Simulation summary

1. Ta<sub>2</sub>O<sub>5</sub> (space group #65), +3.6% shear strain between [100] and [010]: HISS+SOC theoretical E<sub>g</sub>^dir 5.078 eV; vs measured: unstrained Ta2O5 (Amm2): band gap = 4.0 eV (powder, diffuse reflectance)
2. NbMo2 (space group Cmcm): SevenNet-l3i5 (machine-learned potential) average volume per atom 16.6 Å^3/atom
3. ScIn2AuO6 (space group P-1): GGA-PBEsol average volume per atom 12.1 Å^3/atom
4. TaNbAs<sub>2</sub>O<sub>10</sub> (space group #38): r²SCAN lowest Γ-point phonon frequency excluding acoustic modes (imaginary reported as negative) 58.67 cm^-1, mean electronic dielectric constant ε<sub>∞</sub> 3.585, n<sub>∞</sub> (orientational average) 1.893
5. YTlSSe (space group P-6m2), -3.6% uniaxial strain along [0001]: GGA-PBEsol strain energy 7.252 meV atom⁻¹, σ (uniaxial, tension positive) -2.389 GPa
6. AuZn<sub>2</sub>AlTe<sub>4</sub> (space group #121): GGA-PBEsol bulk modulus 53 GPa
7. Ba<sub>3</sub>CaFeRuO<sub>9</sub> (space group #156): GGA-PBEsol (remark: doubtful: two programs disagree under PBEsol) energy of mixing ΔE<sub>mix</sub> (reference states: Ba<sub>3</sub>CaRu<sub>2</sub>O<sub>9</sub> and Ba<sub>3</sub>CaFe<sub>2</sub>O<sub>9</sub>, both in space group P-3m1) -12.20 meV atom⁻¹
8. CdRhNiPb (space group #216): HSE DOS near E<sub>F</sub> (about ±0.2 eV) 0.481 states/eV per atom, average band velocity magnitude at E<sub>F</sub> 7.185 10⁵ m/s, elastic stiffness coefficient c<sub>11</sub> 128.3 GPa, elastic stiffness coefficient c<sub>12</sub> 134.6 GPa, elastic stiffness coefficient c<sub>44</sub> 49.32 GPa
9. CoPdCu<sub>2</sub>N (space group #123): r2SCAN+SOC (remark: doubtful) DOS near E<sub>F</sub> (about ±0.2 eV) 0.654 states/eV per atom
10. LiBa4CuC2O10 (space group I-42m), -0.75% uniaxial strain along [100]: PET-OMAD-S+D3(BJ) (machine-learned potential) (remark: without LO-TO splitting) maximum zone-center phonon frequency (no LO-TO splitting) 1435 cm^-1
11. ZnIn<sub>2</sub>Se<sub>4</sub> (space group #111): GGA-PBEsol lowest Γ-point phonon frequency excluding acoustic modes (imaginary reported as negative) 53.45 cm^-1
12. Sc<sub>3</sub>Ga<sub>2</sub>N<sub>5</sub> (space group #12): GGA-PBEsol orientationally averaged effective hole mass (harmonic average) 0.482 m_e, G<sub>Hill</sub> 121.0 GPa, VRH-averaged elastic modulus E 305.5 GPa, polycrystalline Poisson's ratio ν (Hill average) 0.262, speed of sound (longitudinal, polycrystalline) 8.297 km s⁻¹
13. VB<sub>2</sub> (space group #166), on the lattice of WB2: HSE lowest Γ-point phonon frequency excluding acoustic modes (imaginary reported as negative) 243.2 cm^-1
14. ScPdPtSn (space group #216): GGA-PBEsol average volume per atom 17.2 Å^3/atom
15. NaAlBiH (space group #186): evGW0@r2SCAN theoretical E<sub>g</sub>^dir 1.917 eV
16. Pb2Fe2OS2F2 (space group I4/mmm): DFT-LDA net spin moment 0.80 Bohr magnetons per atom
17. LaIr3B2 (space group P6/mmm): AM05+U DOS near E<sub>F</sub> (about ±0.2 eV) 0.371 states/eV per atom
18. beta′-MoO<sub>3</sub>, -2% biaxial strain in the (001) plane: GGA-PBEsol (remark: without LO-TO splitting) maximum zone-center phonon frequency (no LO-TO splitting) 1016 cm^-1; vs measured: unstrained MoO3 (orthorhombic alpha, Pnma): highest zone-centre phonon = 994 cm⁻¹ (powder, micro-Raman)
19. Y<sub>3</sub>BiSe<sub>4</sub>F<sub>4</sub> (space group #156): rVV10 shear sound speed (polycrystalline) 2.360 km s⁻¹, Debye temperature (elastic) 289.5 K
20. TiNbAu (space group #129): HSE average volume per atom 17.1 Å^3/atom
21. YV<sub>2</sub>Sn<sub>2</sub> (space group #139), on the lattice of YV2Ge2: r²SCAN nearest-neighbor distance averaged over all atoms 2.620 Å, average distance from the Sn site to its 5 nearest neighbors 2.524 Å
22. Sc<sub>2</sub>Ni<sub>4</sub>BCSi<sub>2</sub> (space group #38): HSE (remark: without LO-TO splitting) maximum zone-center phonon frequency (no LO-TO splitting) 670 cm^-1
23. Na2PtSe2 (space group Cmc21), +1.2% uniaxial strain along [010]: r²SCAN strain energy 0.347 meV atom⁻¹, σ (uniaxial, tension positive) 0.402 GPa
24. In<sub>3</sub>Al<sub>2</sub>P<sub>3</sub>As<sub>2</sub> (space group #44), -1% biaxial strain in the (001) plane: GFN1-xTB (tight binding) lowest Γ-point phonon frequency excluding acoustic modes (imaginary reported as negative) 22.29 cm^-1